Calculations on Ba8Sb4OH2 in I4/mmm (-2.4% biaxial strain in the (001) plane) with PET-OMat-S (machine-learned potential) yield an elastic strain energy of 9.496 meV/atom and an average in-plane stress (tensile positive) of -1.923 GPa.
Calculations on Bi₂RuAlO₆ in C2/m with LDA (remark: doubtful) yield a largest atomic spin magnetic moment of 0.000 μB.
Calculations on Tl₂CsScF₆ in I4/m with PBEsol yield an electron effective mass m* of 0.53 mₑ.
With HSE06@PBE, we obtain for Sb₆SeTe₈ in Cm (remark: doubtful: the gap is so narrow that the bands may be crossed or inverted) a calculated electronic band gap of 0.1 eV.
Calculations on gahnite (ZnAl₂O₄) with rSCAN yield an electron effective mass m* of 0.37 mₑ.
Calculations on ordered CdS₀.₅Te₀.₅ in P3m1 (P3m1 ordering, 12% unlike pairs) with PBEsol yield a formation enthalpy of -0.5 eV atom⁻¹.
With Stillinger-Weber (force field), we obtain for Zn6SSe5 in P3m1 an isotropic shear modulus μ (Hill approximation) of 29.32 GPa, a Young's modulus E in the Hill approximation of 77.04 GPa, an elastic constant C11 of 106.2 GPa, an elastic constant C12 of 49.97 GPa, an elastic constant C13 of 47.64 GPa and an elastic constant C33 of 117.8 GPa.
With PBEsol, we obtain for LiCuIn2 in F-43m a density of 6.869 g cm⁻³, an average distance from each atom to its closest neighbor of 2.867 Å, a length of lattice vector a of 6.621 Å and an average of the 8 shortest interatomic distances from the Cu site of 2.867 Å.
With HSE06, we obtain for NaMgAs in P4/nmm (-0.5% strain applied along the [100] axis) a calculated smallest direct gap of 1.782 eV.
With PBEsol, we obtain for CsCl-type RuAl (biaxially strained by +2% in the (001) plane, cell otherwise fixed) an average distance from each atom to its closest neighbor of 2.612 Å, a minimum first-shell distance around Al of 2.612 Å and a longest Al bond length in the first coordination shell of 2.612 Å.
With PBEsol, we obtain for Pb₂SnTiS₆ in Amm2 (at 4 GPa) a cell volume per atom of 22 Å3/atom.
Calculations on Dy₉Mn₅Cu₄ in Pmmm with PBE yield a cell volume per atom of 22 Å3/atom.
With PBEsol, we obtain for PtPdSi₂ in Pmn2₁ (biaxially strained by +1.6% in the (001) plane, cell otherwise fixed) a D(E) averaged from about 0.2 eV below to about 0.2 eV above EF of 0.231 states/eV per atom.
Calculations on TiSiO₄ in F4̄3m ([110]–[001] shear strain: +3.6%) with PBE yield a softest optical mode frequency at q = 0 (negative if unstable) of -37.00 cm⁻¹.
With PBE, we obtain for Al₃NPAs in P3m1 (ε_biax = -1.6% in the (0001) plane) a cell volume per atom of 18 Å3/atom.
With PW91, we obtain for NbMo in Pm3̄m a formation enthalpy of -0.1 eV atom⁻¹.
Calculations on TlCl in Fm3̄m ([110]–[001] shear strain: +1.5%) with PBE yield an elastic strain energy of 0.129 meV/atom and a tangential stress of 0.063 GPa.
With r2SCAN, we obtain for ordered Sr₀.₅Ca₀.₅RuO₃ in I4̄2m (+2% strain applied along the [100] axis) a c-axis length of 7.601 Å, a density of 5.944 g cm⁻³, an average distance from each atom to its closest neighbor of 2.059 Å, a minimum first-shell distance around Sr of 2.501 Å, a longest Sr bond length in the first coordination shell of 3.038 Å and a mean strain normal to the load axis of -0.629 %.
Calculations on Cs2Au2Zr2PN3 in Fmm2 with PET-OMAD-S (machine-learned potential) yield a softest optical mode frequency at q = 0 (negative if unstable) of -68.94 cm⁻¹.
With PBEsol, we obtain for TiMnB in Fmmm a density of 6.287 g cm⁻³, an average distance from each atom to its closest neighbor of 2.222 Å, a length of lattice vector a of 4.370 Å, a unit cell dimension b of 7.130 Å, a c-axis length of 7.704 Å and an average of the 15 shortest interatomic distances from the Ti site of 2.586 Å.
With r2SCAN, we obtain for Ca₂RuO₄ in Cmce a formation enthalpy of -2.4 eV atom⁻¹.
With WC, we obtain for Mg3SSeTe in P3m1 (at 2 GPa) a calculated electronic band gap of 1.5 eV.
Calculations on NaAlSi in P4/nmm with PBEsol yield a bulk modulus K of 42 GPa.
With PBE+D3(BJ), we obtain for ordered Bi₂Se₁.₅Te₁.₅ in Pm (ε_biax = +1.5% in the (001) plane) a length of lattice vector a of 11.99 Å, a unit cell dimension b of 4.295 Å, a c-axis length of 12.01 Å, a density of 7.816 g cm⁻³, an average distance from each atom to its closest neighbor of 2.891 Å and a minimum first-shell distance around Te of 2.944 Å.
Calculations on Si4C3Ge in P-4m2 with LDA yield a D(E) averaged from about 0.2 eV below to about 0.2 eV above EF of 0.176 states/eV per atom.
With PBEsol, we obtain for ordered MgSe₀.₅Te₀.₅ in Pmn2₁ (remark: doubtful) an orientationally averaged effective hole mass (harmonic average) of 0.501 mₑ.
With PBE, we obtain for Hf3Ti2Ga3 in P63/mcm a D(E) averaged from about 0.4 eV below to about 0.4 eV above EF of 0.853 states/eV per atom, a spin polarisation near the Fermi level of -4.19 % and a largest atomic spin magnetic moment of 0.190 μB.
With EAM (force field), we obtain for FePtPdNi in P2/m an isotropic shear modulus μ (Hill approximation) of 53.31 GPa, a Young's modulus E in the Hill approximation of 146.6 GPa, a VRH Poisson's ratio of 0.375, a longitudinal wave velocity of the polycrystalline aggregate of 4.446 km/s, a polycrystalline shear wave velocity of 1.991 km/s and a θD from elastic constants of 285.6 K.
Calculations on InTaO₄ in P4̄m2 with PBEsol (remark: doubtful) yield an electron effective mass m* of 0.75 mₑ.
Calculations on SnO₂ in P6₂22 with r2SCAN yield a cell volume per atom of 23 Å3/atom. Experiment gives SnO2 (P42/mnm) a volume of 11.91 Å³/atom (diffraction).
With r2SCAN, we obtain for Pb₂InNbO₆ in Amm2 an orientationally averaged effective hole mass (harmonic average) of 0.733 mₑ, an isotropic shear modulus μ (Hill approximation) of 36.30 GPa and a Young's modulus E in the Hill approximation of 96.74 GPa.
With PET-OMat-S (machine-learned potential), we obtain for Nb₄CrC₂N₃ in P6̄m2 a bulk modulus K of 308 GPa.